DFT results

crystal  symmetry  functional  remark  result  observed
Sm2O2(CO3)  Pbcn  HSE06 hybrid DFT  4f levels left out  calculated direct band gap 6.04 eV  -
TeSe5  C2  HSE06 hybrid DFT  -  calculated direct band gap 1.51 eV; calculated Eg (with SOC) 1.33 eV  -
Pb5Cd3S8  #166  r2SCAN+rVV10  -  calculated direct band gap 0.38 eV  -
BaCuScS3  #63  HSE06 hybrid DFT  -  calculated direct band gap 1.99 eV; calculated Eg (with SOC) 1.76 eV  band gap = 2.06 eV (powder, diffuse reflection spectroscopy)
TlScO3  #148  HSE06 hybrid DFT  -  calculated direct band gap 3.33 eV; calculated Eg (with SOC) 3.15 eV; theoretical density 7.69 g cm⁻³; energy relative to competing phases 48 meV atom⁻¹  -
MgGe2Si6Se2  #164  HSE06 hybrid DFT  -  calculated direct band gap 1.62 eV  -
rock-salt RbBr  Fm-3m  HSE06 hybrid DFT  -  calculated direct band gap 5.53 eV  band gap = 7.2 eV (rock salt, mostly low-temperature values)
InTeI  #31  HSE06 hybrid DFT  -  calculated direct band gap 2.31 eV  -
BaSrNdAlSe5  #69  HSE06 hybrid DFT  4f levels left out  calculated direct band gap 1.86 eV; calculated Eg (with SOC) 1.85 eV  -
LuRhO3  #62  HSE06 hybrid DFT  -  calculated direct band gap 2.77 eV; calculated Eg (with SOC) 2.71 eV  band gap = 2.2 eV (perovskite, approximate)
Bi2Se3  R-3m  HSE06+D3  -  calculated direct band gap 0.58 eV; calculated Eg (with SOC) 0.24 eV; theoretical density 7.98 g cm⁻³; energy relative to competing phases -63 meV atom⁻¹  band gap = 0.27 eV (tetradymite, 298 K), band gap = 0.3 eV (quintuple-layer structure, ARPES), density = 7.51 g/cm³ (tetradymite)
Mg10(CN2)9BrCl  #156  HSE06 hybrid DFT  -  calculated direct band gap 3.60 eV  -
Lu2MgAl4HfO12  #6  HSE06 hybrid DFT  -  calculated direct band gap 7.14 eV; theoretical density 7.37 g cm⁻³; energy relative to competing phases 62 meV atom⁻¹  -
Ca3WO6  #14  HSE06 hybrid DFT  -  calculated direct band gap 4.98 eV; theoretical density 5.17 g cm⁻³; energy relative to competing phases 21 meV atom⁻¹  -
PdV2F12  P21  r2SCAN+U+rVV10  -  calculated direct band gap 1.65 eV  -
LiTi2N3  #12  HSE06 hybrid DFT  -  calculated direct band gap 1.40 eV; theoretical density 4.35 g cm⁻³  -
MgCdTe2  I-42d  HSE06+D3  -  calculated direct band gap 2.59 eV; calculated Eg (with SOC) 2.30 eV; theoretical density 4.96 g cm⁻³; energy relative to competing phases 36 meV atom⁻¹  -
Tl2ThBr6  #15  HSEsol  -  calculated direct band gap 4.02 eV; calculated Eg (with SOC) 3.82 eV; theoretical density 6.54 g cm⁻³; energy relative to competing phases -24 meV atom⁻¹  -
Pt2TiS6  #164  HSE06 hybrid DFT  -  calculated direct band gap 0.96 eV; calculated Eg (with SOC) 0.76 eV  -
CuHgInTe3  #8  HSE06 hybrid DFT  -  calculated direct band gap 0.53 eV; calculated Eg (with SOC) 0.31 eV  -
Cu(N2)(AsF6)  #33  HSE06 hybrid DFT  -  calculated direct band gap 4.50 eV; calculated Eg (with SOC) 4.44 eV  -
Zn5Re2N8  #119  HSE06 hybrid DFT  -  calculated direct band gap 2.15 eV; calculated Eg (with SOC) 1.96 eV; theoretical density 6.97 g cm⁻³; energy relative to competing phases 75 meV atom⁻¹  -
Sr2BiRhO5  Pnma  HSE06 hybrid DFT  -  calculated direct band gap 1.02 eV; calculated Eg (with SOC) 0.63 eV  -
Si9C9F  #164  HSE06 hybrid DFT  -  calculated direct band gap 3.78 eV  -